Formula, Symmetry, Case, Functional, Result, measured
N2 O1 Ti2, "Cmc21, No. 36", -, MACE-MPA-0 (machine-learned potential), K0 69 GPa, -
InS, P63/mmc, started as NiAs type, LDA (VWN), theoretical electronic band gap 0.00 eV, "InS (orthorhombic, Pnnm): band gap = 2.11 eV (single crystal, 10 K, optical absorption)"
wurtzite gallium nitride, -, "(0001) biaxial strain, ε = +4.5%", PBE, atomic volume 12.6 Å^3/atom, unstrained GaN (P63mc): volume = 11.52 Å³/atom (diffraction)
O6 Pb1 Sn2 Zn1, "Cm, No. 8", -, MACE-MPA-0+D3(BJ) (machine-learned potential), atomic volume 15.9 Å^3/atom, -
ordered Hf0.5Zr0.5Se2, "P-3m1, No. 164", -, PBE+D3(BJ), unit-cell parameter a 3.727 Å; c lattice constant 12.12 Å; mass density 6.673 g/cc; ⟨dNN⟩ 2.676 Å; minimum first-shell coordination distance d_min of Zr 2.683 Å; maximum first-shell Zr–neighbour separation r_max 2.683 Å, -
Al8 Y1 Zn4, "I4/mmm, No. 139", -, PBE, mass density 4.231 g/cc; ⟨dNN⟩ 2.691 Å; unit-cell parameter a 9.294 Å; c lattice constant 5.145 Å; average of the 10 shortest interatomic distances from the Zn site 2.717 Å, -
Cd3 In2 O6, "R3m, No. 160", -, PBEsol, E_f -1.27 eV/atom, -
AgInGe2O6, R-3, -, PBEsol, theoretical Eg (direct) 1.069 eV, -